- rhombohedral BaTiO3: r2SCAN meta-GGA lattice constant a 5.680 Å, lattice constant c 6.994 Å, density 5.944 g/cm³, mean distance to the nearest neighbour 2.053 Å, mean distance from Ti to its 6 nearest neighbours 2.018 Å [expt.: a = 5.655, c = 6.953 Å (diffraction); BaTiO3 (tetragonal, P4mm): density = 6.06 g/cm³ (single crystal, 299 K)]
- LaAu2Zn2 (I4/mmm): r2SCAN meta-GGA (remark: without LO-TO splitting) highest zone-center phonon 162 cm-1
- W2C (No. 140): DFT (PBEsol) formation energy 0.31 eV/atom [expt.: W2C (hexagonal): formation enthalpy = -26.4 kJ/mol (298 K)]
- CaMgLaAg (P4mm): WC density of states within about 0.2 eV of the Fermi level 0.862 states/eV per atom
- In5P4Sb (No. 82), fixed In5As4Sb cell: r2SCAN meta-GGA lowest optical phonon at the zone centre (negative if imaginary) 65.28 cm⁻¹
- W2Ge (P-3m1): DFT-LDA volume 15.5 Å³/atom
- BeZn3Se4 (No. 6), biaxially strained by +2.4% in the (010) plane, cell otherwise fixed: r2SCAN meta-GGA (remark: without LO-TO splitting) highest zone-center phonon 433 cm-1
- Zr7Au (No. 123): mBEEF density of states within about 0.2 eV of the Fermi level 1.214 states/eV per atom
- BrF5 (No. 36), external pressure of 4.5 GPa: MACE-MPA-0+D3(BJ) (machine-learned potential) (remark: doubtful: it relaxed to a cell whose proportions differ from the given one's by over 8%; without LO-TO splitting) highest zone-center phonon 665 cm-1
- YCuMnGe2 (I-4m2): MACE-MPA-0 (machine-learned potential) bulk modulus 90 GPa
- Ca2IrH5 (No. 107): r2SCAN+rVV10 hole mass (harmonic mean over directions) 0.999 m_e
- AuZn (I41/amd): MS2 (remark: doubtful: it includes the strain energy of another functional's geometry) formation energy -0.23 eV/atom [expt.: AuZn (Pm-3m): formation enthalpy = -46.1 kJ/mol (298 K)]
- Co2C (No. 58), uniaxially strained by +2.4% along [100]: DFT (PBEsol) density of states within about 0.2 eV of the Fermi level 1.001 states/eV per atom, energy relative to the unstrained cell 3.506 meV/atom, uniaxial stress, positive in tension 5.280 GPa
- W2RuNi (Pmm2), -1% uniaxial strain along [001]: PET-OMat-S (machine-learned potential) lowest optical phonon at the zone centre (negative if imaginary) 49.02 cm⁻¹
- Be2Zn2SeS3 (No. 5): BEEF-vdW hole mass (harmonic mean over directions) 0.443 m_e
- MgIr3 (Imm2), -2.25% biaxial strain in the (001) plane: HSEsol density of states within about 0.2 eV of the Fermi level 0.327 states/eV per atom, mean Fermi velocity 7.601 10⁵ m/s, energy relative to the unstrained cell 27.54 meV/atom, mean in-plane stress, positive in tension -14.57 GPa
- CaPt3Ga4 (P4/mmm), on the lattice of SrPt3Ga4: N12 density of states within about 0.2 eV of the Fermi level 0.425 states/eV per atom
- Ga3BN4 (No. 215): PBEsol+D4 volume 9.6 Å³/atom
- NaMgP (No. 216), fixed NaMgAs cell: HSE06 hybrid DFT calculated band gap 1.94 eV
- zincblende SiGe, uniaxial ε_[110] = +1%, ε_⊥ = 0: MACE-MPA-0 (machine-learned potential) energy relative to the unstrained cell 0.923 meV/atom, uniaxial stress, positive in tension 1.349 GPa
- InGaAl2P4 (No. 8), under biaxial strain of -4.5% in the (001) plane: r2SCAN+D3(BJ) mean electronic relative permittivity 8.354, long-wavelength refractive index (mean over directions) 2.890
- Be2HgSSe2 (No. 36): DFT (PBEsol) formation energy -0.64 eV/atom
- ottemannite (Sn2S3) (Pnma), +1.5% uniaxial strain along [010]: DFT (PBEsol) volume 22.9 Å³/atom [expt.: unstrained Sn2S3 (Pnma): volume = 23.34 Å³/atom (diffraction)]
- VPd (No. 123): WC resistivity times mean free path, ρλ (in the basal plane) 7.000 10⁻¹⁶ Ω m², resistivity times mean free path, ρλ (along c) 7.716 10⁻¹⁶ Ω m²
- 6H-SiC (No. 186), under biaxial strain of -0.5% in the (10-10) plane: r2SCAN meta-GGA lowest optical phonon at the zone centre (negative if imaginary) 146.8 cm⁻¹, mean electronic relative permittivity 6.587, long-wavelength refractive index (mean over directions) 2.567 [expt.: unstrained SiC (6H, P63mc): electronic permittivity = 6.7 (300 K); unstrained SiC (α, 6H, P63mc): refractive index = 2.67]
- LaPtSi (No. 109): HSE06 hybrid DFT volume 22.1 Å³/atom
- L21 ScCo2Sn: HSE06 hybrid DFT (remark: doubtful) volume 16.3 Å³/atom [expt.: volume = 14.81 Å³/atom (diffraction)]
- Mg2AgHg3 (No. 166): PBEsol+D3 density of states within about 0.4 eV of the Fermi level 0.319 states/eV per atom
- Nb2Ni3RhAl6 (No. 107), external pressure of 10 GPa: PET-MAD-S 1.6 (machine-learned potential) volume 12.9 Å³/atom
- Ti2NbSi2 (No. 127): WC density of states within about 0.4 eV of the Fermi level 0.514 states/eV per atom
- YScAlN3 (No. 156), uniaxially strained by +1.6% along [1-100]: r2SCAN meta-GGA lowest optical phonon at the zone centre (negative if imaginary) 139.6 cm⁻¹, mean lattice thermal conductivity at 300 K 5.296 W/(m K), lattice thermal conductivity across the c axis at 300 K 5.401 W/(m K), lattice thermal conductivity along the c axis at 300 K 5.087 W/(m K), mean lattice thermal conductivity at 300 K with a single isotope of each element 5.297 W/(m K)
- Hf2FeZn3 (No. 166): DFT (PBEsol) elastic constant C33 233.1 GPa, elastic constant C44 91.86 GPa, highest zone-centre vibration of the computed cell 328.9 cm⁻¹, largest spin moment on one atom 1.372 μB, Poisson's ratio (Hill average) 0.262, longitudinal speed of sound in a polycrystal 4.544 km/s